Task: estimate the DFT (LDA) result for Mo2Se8TaW in Pmm2 (shear strain of +3.38% between the [100] and [001] directions) (remark: doubtful).
Answer: average DOS within approximately ±0.4 eV of the Fermi level 0.271 states/eV per atom

Q: What does DFT-PBEsol give for O6Sr2TaZr in P4/mmm?
A: The formation enthalpy is -3.15 eV atom⁻¹.

Measurements on BAs (F-43m) find a Poisson's ratio of 0.22 (cubic), a microindentation hardness of 19 GPa (sphalerite, approximate value) and a Debye temperature of 668 K (single crystal, calorimetric, low-temperature heat capacity).
Q: What does LAK give for cubic boron arsenide in F-43m?
A: The ν (Hill average) is 0.119, the calculated Vickers hardness (empirical relation) is 21.05 GPa, the longitudinal sound velocity v_l (polycrystalline) is 7.986 km/s, the transverse sound velocity v_t of the polycrystalline aggregate is 5.252 km/s and the Debye temperature from elastic constants is 709.0 K.

Task: estimate the DFT-PBEsol result for CuNi in P-3m1 (in the NiPt lattice).
Answer: average DOS within approximately ±0.2 eV of the Fermi level 1.310 states/eV per atom, average band velocity magnitude at E_F 2.315 10⁵ m/s, DOS spin polarization near E_F -68.54 %, maximum spin magnetic moment on a single atom 0.560 Bohr magnetons, Drude ħω_p (rms average over x, y and z) 5.246 eV and ħω_p,ab 5.431 eV